| Crystal | Symmetry | System | Method | Remark | Result | measured |
|---|---|---|---|---|---|---|
| trigonal SrZn₂N₂ | #164 | - | HSE06@PBE | - | calculated bandgap 1.68 eV | band gap = 1.6 eV (powder) |
| hexagonal Lu | #194 | - | MS2 | - | D(E) averaged from about 0.2 eV below to about 0.2 eV above EF 1.704 states/eV per atom; mean carrier speed at the Fermi energy 2.947 10⁵ m/s | - |
| MoTe₂ | - | Bi_Te in a sheet, 1 in every 24 substituted | DFT (PBEsol) | - | lattice constant a 3.482 angstrom; geometric thickness (center to center of the outermost atoms) 3.891 angstrom; doped-site bond distance d_avg, averaged over the 3 nearest neighbours 2.862 angstrom; per-atom area change ΔA/A0 -0.574 % | - |
| trigonal ordered Hg₀.₅Zn₀.₅Se(112̄0) surface | #156 | t_film = 4.1 Å | hybrid DFT (HSE06) | - | calculated lowest direct band-gap energy E_dir 2.885 eV | - |
| hexagonal diamond Si(112̄0) surface | #194 | 5.7 Å slab, dangling bonds saturated with H | PW91 | - | electron affinity (EA) 3.05 eV | - |
| monoclinic WMo₂S₄Se₂ | #8 | - | PBE+D3(BJ) | - | lattice constant a 12.42 angstrom; b-axis lattice constant 3.198 angstrom; c 9.618 angstrom; mass per unit volume 6.746 g/cc; mean nearest-neighbour distance 2.426 angstrom; lattice parameter β (conventional cell) 121.5 degrees | - |
| monoclinic CrF₂(001) surface | #14 | t_film = 11.8 Å | DFT (PBEsol) | - | mean nearest-neighbour distance 1.962 angstrom; z_max − z_min of the slab's atomic positions 11.09 angstrom; smallest interatomic separation 1.937 angstrom | - |
| RuNi | R-3m | neutral Ni-on-Ru antisite, 32-atom cell, Ru-rich | DFT (PBEsol) | - | formation energy -0.67 eV | - |
| rhombohedral Bi(112̄0) surface | - | t_film = 6.9 Å | optB88-vdW | - | ionization energy 4.49 eV | - |
| monoclinic TaMoS₄ | #8 | sheet, 1L nanosheet | PBE+D3(BJ) | - | enthalpy of formation -0.97 eV per atom | - |
| orthorhombic ordered Sn₀.₅Ge₀.₅O₂ | #31 | neutral V_Ge, periodic cell with 24 atoms | DFT (PBE) | - | mean radial displacement of the defect's first coordination shell (positive outward) 0.141 angstrom; maximum atomic displacement in the host lattice 0.334 angstrom | - |
| orthorhombic CoMnP₂(010) surface | #31 | t_film = 5.1 Å | DFT (PBEsol) | doubtful | mean nearest-neighbour distance 2.203 angstrom; z_max − z_min of the slab's atomic positions 4.311 angstrom; smallest interatomic separation 2.196 angstrom | - |
| rhombohedral Cs₂O(112̄0) surface | #166 | t_film = 10.6 Å | DFT (PBEsol) | - | ionization energy 2.14 eV | - |
| cubic Al₁₂Ag₃Au | #229 | - | MACE-MPA-0 (machine-learned potential) | - | compression modulus 81 GPa | - |
| orthorhombic NaScCl₄ | #60 | - | DFT (r2SCAN) | - | calculated largest energy gap near the Fermi level 4.309 eV; calculated E_gap (HOMO-LUMO) 4.309 eV | - |
| trigonal ordered HgS₀.₅Se₀.₅ | #156 | - | DFT (PBEsol) | without LO-TO splitting | highest Γ-point phonon frequency 243 cm-1 | - |
| K | - | (0001) film, about 8 Å thick, with Cs for the outermost K | DFT (PBE) | - | calculated bandgap 0.00 eV | - |
| trigonal TiSn₂SiO₈ | #156 | - | DFT (PBEsol) | - | mass per unit volume 2.511 g/cc; mean nearest-neighbour distance 1.738 angstrom; lattice constant a 5.875 angstrom; c 9.763 angstrom; average distance d_avg from Si to the 4 nearest atoms 1.626 angstrom; average distance d_avg from Sn to the 4 nearest atoms 1.919 angstrom | - |
| wurtzite CdSe(112̄0) surface | #186 | t_film = 8.6 Å | DFT (PBEsol) | - | surface energy 0.30 J m⁻² | - |
| CdTe | - | (10-10) film, about 12 Å thick, with Se for the outermost Te | DFT (PBE) | - | mean nearest-neighbour distance 2.738 angstrom; geometric thickness (center to center of the outermost atoms) 9.303 angstrom; shortest interatomic distance between a substituted site and the remainder of the film 2.574 angstrom | - |
| Nb5Se2S2 | C2/m | (001) surface, 13.8 Å film | DFT (PBEsol) | - | D(E) averaged from about 0.2 eV below to about 0.2 eV above EF 0.609 states/eV per atom | - |
| MnNi₂ | - | (110) film, ~8 Å thick | DFT (PBE) | - | net magnetic moment μ 1.60 μB per atom | - |
| orthorhombic YAlSi(100) surface | #63 | t_film = 8.0 Å | AM05 | - | D(E) averaged from about 0.2 eV below to about 0.2 eV above EF 0.475 states/eV per atom | - |
| rhombohedral YAl₃O₆ | #146 | neutral V_Al (site 1 of 3), 40-atom supercell, referenced to the pure elements | DFT (PBE) | doubtful: it includes the strain energy of another functional's geometry | formation energy 11.19 eV | - |